First-principles data

Q: What does r2SCAN give for tetragonal Zr2CN in P4/mmm, tetragonal?
A: The V/N is 12.6 Å³/atom.

Task: estimate the r2SCAN result for SrAlSiN3 in Cc.
Answer: V/N 12.2 Å³/atom

Task: estimate the r²SCAN+U result for Cr4Sn3Sb(PO4)8 in Cm.
Answer: V/N 12.2 Å³/atom

Task: estimate the HSE06 result for orthorhombic CaPtO3 in Cmcm, orthorhombic.
Answer: V/N 11.3 Å³/atom
Experiment gives it a volume of 11.40 Å³/atom (diffraction).

Task: estimate the r2SCAN result for hexagonal Mg14ZrCd in P-6m2, hexagonal.
Answer: V/N 22.3 Å³/atom

Task: estimate the r²SCAN+rVV10 result for foordite tin niobate.
Answer: V/N 12.9 Å³/atom
Experiment gives SnNb2O6 (C2/c) a volume of 12.87 Å³/atom (diffraction).

Q: What does r2SCAN give for hexagonal ErAgPb in P-62m, hexagonal?
A: The V/N is 24.0 Å³/atom.

Task: estimate the r²SCAN+rVV10 result for monoclinic CdAsO2Cl in P21/m, monoclinic.
Answer: V/N 16.6 Å³/atom

Task: estimate the r2SCAN result for orthorhombic SnVO4 in Cmmm, orthorhombic.
Answer: V/N 10.9 Å³/atom

Q: What does HSE06 give for cubic BaTa2O6 (barium metatantalate) in Fm-3m, cubic?
A: The V/N is 14.0 Å³/atom.

Q: What does r2SCAN give for Gd(SeO3)Cl in Pnma?
A: The V/N is 19.2 Å³/atom.

Q: What does r2SCAN give for tetragonal Ba12Al14O33 in I-4, tetragonal?
A: The V/N is 17.2 Å³/atom.

Task: estimate the r2SCAN result for hexagonal TiNbGa in P63/mmc, hexagonal.
Answer: V/N 16.2 Å³/atom

Task: estimate the r2SCAN result for tetragonal Ta3Pd2 in I4/mmm, tetragonal.
Answer: V/N 16.7 Å³/atom

Task: estimate the r2SCAN result for monoclinic Ti3SnO8 in P2/m, monoclinic.
Answer: V/N 10.8 Å³/atom

Task: estimate the r²SCAN+rVV10 result for monoclinic SiSeS in P21/c, monoclinic.
Answer: V/N 24.6 Å³/atom

Task: estimate the r²SCAN+rVV10 result for orthorhombic CCl2F2 (dichlorodifluoromethane) in Fdd2, orthorhombic.
Answer: V/N 18.8 Å³/atom

Q: What does r2SCAN give for tetragonal Gd2Zn in I4/mmm, tetragonal?
A: The V/N is 26.6 Å³/atom.

Q: What does r²SCAN+rVV10 give for orthorhombic CsZnPO4 (cesium zinc phosphate) in Pna21, orthorhombic?
A: The V/N is 16.4 Å³/atom.
As measured, it has a volume of 16.83 Å³/atom (diffraction).

Q: What does r2SCAN give for tetragonal AgCdAlTe3 in I-42d, tetragonal?
A: The V/N is 32.1 Å³/atom.

Task: estimate the r2SCAN result for hexagonal Hf2TiN2 in P63mc, hexagonal.
Answer: V/N 12.9 Å³/atom

Task: estimate the r2SCAN result for tetragonal UTi4N4 in I4/m, tetragonal.
Answer: V/N 11.7 Å³/atom

Q: What does r2SCAN give for orthorhombic Sr2IrAl in Amm2, orthorhombic?
A: The V/N is 29.3 Å³/atom.

Task: estimate the r²SCAN+rVV10 result for tetragonal CaMg4Zn2 in P42/mnm, tetragonal.
Answer: V/N 22.1 Å³/atom

Task: estimate the r2SCAN result for monoclinic Th(SeO3)2 (thorium selenite) in P21/c, monoclinic.
Answer: V/N 15.5 Å³/atom

Task: estimate the HSE06 result for triclinic ZrSn4O10 in P-1, triclinic.
Answer: V/N 12.2 Å³/atom

Q: What does r2SCAN give for tetragonal Ni2MnGa in P4/mmm, tetragonal?
A: The V/N is 12.1 Å³/atom.

Task: estimate the r2SCAN result for tetragonal SrPt3Ge in P4/nmm, tetragonal.
Answer: V/N 19.3 Å³/atom

Q: What does r²SCAN+rVV10 give for rhombohedral Li6MgGa2 in R-3m, rhombohedral?
A: The V/N is 16.3 Å³/atom.

Q: What does r2SCAN give for hexagonal Zr4AlN2 in P63/mmc, hexagonal?
A: The V/N is 16.4 Å³/atom.

Q: What does r²SCAN+D4 give for monoclinic Sb3AsTe6 in Cm, monoclinic?
A: The V/N is 32.0 Å³/atom.

Task: estimate the r2SCAN result for monoclinic CsSb3O8 in C2/c, monoclinic.
Answer: V/N 18.8 Å³/atom